crystal	symmetry	system	theory	remark	result	measured
tetragonal MoZr2Cd	No. 123	-	PET-OMat-S (machine-learned potential)	-	volume 21 Å³ per atom	-
triclinic Sb4Ta2O11	No. 2	under biaxial strain of -1.5% in the (001) plane	r2SCAN	-	volume 14 Å³ per atom	-
Pb3SeTe2	Immm	-	r2SCAN	-	heat of formation -0.6 eV/atom	-
La3Mn2N3P2	I4/mmm	-	MACE-MPA-0 (machine-learned potential)	-	heat of formation -1.2 eV/atom	-
monoclinic Pt4Pd	No. 12	at 12 gigapascals	r2SCAN	-	density of states within about 0.2 eV of the Fermi energy 1.693 states/eV per atom	-
V4Cd5O12	C2/c	-	MACE-MPA-0 (machine-learned potential)	-	incompressibility 135 GPa	-
tetragonal Ni3Fe4	No. 139	uniaxial [001] strain of -1.2%	r2SCAN	-	magnetization M 1.9 Bohr magnetons per atom	-
CaAgAs	I41md	-	PBEsol	-	aggregate shear-wave velocity V_S 1.869 km s⁻¹; θ_D from elastic constants 221.2 K	CaAgAs (P-62m): Debye temperature = 278 K (single crystal, calorimetric, low-temperature Cp/T fit with T^3 and T^5 terms)
monoclinic Ga5Te6	No. 12	-	r2SCAN	-	volume 26 Å³ per atom	-
hexagonal PdTiGe	No. 189	uniaxial [1-100] strain of +1%	LDA	-	density of states within about 0.2 eV of the Fermi energy 0.539 states/eV per atom	-
AgIn3As2Te2	P-4m2	-	HSE06	-	calculated lowest direct bandgap 0.372 eV	-
Mn2Ag2AsS6	C2/c	-	WC	doubtful: the cells may differ in a second way, such as a distortion that only some of them made, so their differences needn't come from the stated change	magnetization M 0.4 Bohr magnetons per atom	-
trigonal Sn3Hf2S4Se6	No. 156	under biaxial strain of +1.5% in the (0001) plane	LDA	-	electron effective mass m* 0.48 m_e	-
BaMn2As2O	P4/mmm	spins up-up-down	HSE06	-	calculated energy gap 0.0 eV	-
C6H14N4O4Te2	P-1	-	SevenNet-l3i5+D3(BJ) (machine-learned potential)	doubtful: it relaxed to a cell whose proportions differ from the given one's by over 8%	heat of formation -0.4 eV/atom	-
tetragonal PdIr3Ce2Si4	No. 115	at 10 gigapascals	PET-OMat-S (machine-learned potential)	-	volume 16 Å³ per atom	-
monoclinic Sn3Ag5	No. 12	-	PBEsol	-	heat of formation 0.0 eV/atom	-
rhombohedral InAu2RhLa4	No. 166	at 3 gigapascals	PET-MAD-S 1.6 (machine-learned potential)	-	volume 25 Å³ per atom	-
triclinic C14H4O12	No. 2	-	r2SCAN+D3(BJ)-ATM	doubtful: it includes the strain energy of another functional's geometry	heat of formation -0.2 eV/atom	-
CoCu2Sn4	C2/m	-	r2SCAN	-	density of states within about 0.2 eV of the Fermi energy 0.328 states/eV per atom; Voigt–Reuss–Hill shear modulus 49.20 GPa; VRH Young's modulus 125.8 GPa; ν_H 0.279; speed of sound (longitudinal, polycrystalline) 4.368 km s⁻¹; aggregate shear-wave velocity V_S 2.420 km s⁻¹	-
MgS	P63mc	-	PBEsol	-	volume 23 Å³ per atom	MgS (Fm-3m): volume = 17.61 Å³/atom (diffraction)
BaSrSnS4	P21/m	-	r2SCAN	-	electron effective mass m* 0.53 m_e	-
monoclinic PNO2F6	No. 12	under biaxial strain of +1% in the (001) plane	B1WC	-	calculated energy gap 5.4 eV	-
triclinic C52H46Se4	No. 2	-	TM	doubtful	electron effective mass m* 8.73 m_e	-
monoclinic C30H18	No. 15	at 8 gigapascals	HSE06+D3	-	calculated lowest direct bandgap 1.296 eV	-
Cs3VO4	Imm2	-	PBEsol	-	electron effective mass m* 0.67 m_e	-
monoclinic PdCo3Ca2Ge2P2	No. 5	-	PET-OMat-S (machine-learned potential)	without LO-TO splitting	highest Γ-point phonon frequency 362 cm^-1	-
Au6GaBi	Pmm2	-	PBEsol	-	volume 19 Å³ per atom	-
triclinic C14H12O8S4	No. 2	+1% [001] uniaxial strain, lateral dimensions fixed	r2SCAN+D4	-	directionally averaged hole effective mass (harmonic mean) 2.256 m_e	-
monoclinic GeSe3	No. 11	under biaxial strain of -1.6% in the (001) plane	vdW-DF-C09	-	density of states within about 0.2 eV of the Fermi energy 0.098 states/eV per atom	-
VSSe	Cm	-	r2SCAN+D3(BJ)	-	volume 19 Å³ per atom	-
tetragonal Au4ScCa3	No. 123	-	PET-MAD-S 1.6 (machine-learned potential)	-	elastic stiffness coefficient c44 26.20 GPa; ν_H 0.310; speed of sound (longitudinal, polycrystalline) 3.264 km s⁻¹; aggregate shear-wave velocity V_S 1.712 km s⁻¹; θ_D from elastic constants 202.0 K	-